First-principles data

ε-indium monoselenide, 2D slab, number of layers: 3 by PBE+D3(BJ) => calculated lowest direct bandgap 0.883 eV [lab value: InSe (P-6m2): optical gap 1.9 eV (film, 2 layers, 300 K, photoluminescence)]
tantalum pentoxide (Ta$_2$O$_5$) (Cmmm) by HSE06@PBE => calculated lowest direct bandgap 4.580 eV [lab value: Ta2O5 (Amm2): band gap 4.0 eV (powder, diffuse reflectance)]
SrPbCl4, (11-20) film, about 8 Å thick ({110} on the underlying cubic axes), with Ge for the outermost Pb by PBE0@PBE => calculated lowest direct bandgap 5.361 eV
zinc germanium nitride (ZnGeN$_2$) (P2$_1$/c), (010) surface, 15.9 Å thick by PBEsol => calculated lowest direct bandgap 1.524 eV [lab value: bulk ZnGeN2 (Pna21): band gap 3.3 eV (approximate value)]
AlGa$_2$N$_3$ (Fmm2), 2D slab, number of layers: 3 by PBEsol0 => calculated lowest direct bandgap 4.049 eV [lab value: AlGa2N3 (alloy, P63mc): band gap 4.09 eV (film, photoluminescence peak)]
InGa2Al2As5 (Cm), (010) surface, 8.2 Å film by PBE => calculated lowest direct bandgap 1.317 eV
(010) GaAl$_2$PAs$_2$ surface (Imm2), 6.0 Å thick by PBE => calculated lowest direct bandgap 0.704 eV
B$_2$NP, (11$\bar{2}$0) slab, around 7 Å in thickness, indices relative to the ordered structure's axes, outermost P exchanged for As by HSE06@PBE => calculated lowest direct bandgap 1.797 eV
cadmium antimonide (CdSb) (Pbca), (010) surface, 12.2 Å thick by LDA => calculated lowest direct bandgap 0.604 eV
α-germanium selenide (Pnma), 2D slab, number of layers: 3 by rev-vdW-DF2 => calculated lowest direct bandgap 0.940 eV [lab value: GeSe (Pnma): smallest direct gap 1.52 eV (nanostructure, 4 layers, diffuse reflectance)]
InGaP2 (P3m1), (11-20) surface, 4.0 Å film by HSE06@PBE => calculated lowest direct bandgap 2.684 eV [lab value: bulk InGaP2 (alloy, F-43m): band gap 1.9 eV (295 K)]
BiSbTe3 (P2/m), sheet, 2 layers by PBE+D3(BJ) => calculated lowest direct bandgap 0.480 eV
(11$\bar{2}$0) α-germanium telluride surface, 12.5 Å thick by HSE06@PBE => calculated lowest direct bandgap 1.048 eV
SnPtS$_2$Se$_2$ (Pm), 2D slab, number of layers: 2 by LDA => calculated lowest direct bandgap 1.000 eV
cesium oxide (Cs$_2$O) (R$\bar{3}$m), (11$\bar{2}$0) surface, 4.2 Å thick by PBE => calculated lowest direct bandgap 0.740 eV [lab value: bulk Cs2O (R-3m): smallest direct gap 2.2 eV (powder, 4.2 K, optical absorption)]
(11$\bar{2}$0) CdZnSeTe surface (P3m1), 8.5 Å thick by PBEsol => calculated lowest direct bandgap 1.574 eV
(11$\bar{2}$0) ordered ZnSe$_{0.5}$Te$_{0.5}$ surface (R3m), 8.3 Å thick by HSE06 => calculated lowest direct bandgap 2.680 eV [lab value: bulk ZnSe0.5Te0.5 (alloy, F-43m): band gap 2.12 eV]
ZrSnS$_4$ (C2/m), 2D slab, number of layers: 2 by HSEsol => calculated lowest direct bandgap 1.568 eV
(10$\bar{1}$0) Al$_5$GaN$_6$ surface (P31m), 9.4 Å thick by HSE06@PBE => calculated lowest direct bandgap 4.106 eV
r-boron nitride, 2D slab, number of layers: 4 by LDA => calculated lowest direct bandgap 4.132 eV [lab value: BN (hexagonal (h-BN), P63/mmc): smallest direct gap 6.45 eV (film, doped, 300 K, photocurrent excitation spectroscopy)]
(001) cubic scandium nitride surface, 6.7 Å thick by PBE => calculated lowest direct bandgap 0.149 eV [lab value: bulk ScN (rock-salt, Fm-3m): smallest direct gap 2.1 eV]
(0001) hexagonal diamond silicon surface (P6$_3$/mmc), 15.8 Å film with H-terminated surfaces by PBEsol => calculated lowest direct bandgap 1.168 eV [lab value: bulk Si (Fd-3m): smallest direct gap 3.5 eV (single crystal, approximate)]
(100) HgZn$_2$S$_2$Se surface (Imm2), 5.9 Å thick by PBE+D4 => calculated lowest direct bandgap 1.678 eV
(010) GeSiN$_2$O surface (Cm), 4.5 Å thick by HSE06 => calculated lowest direct bandgap 1.947 eV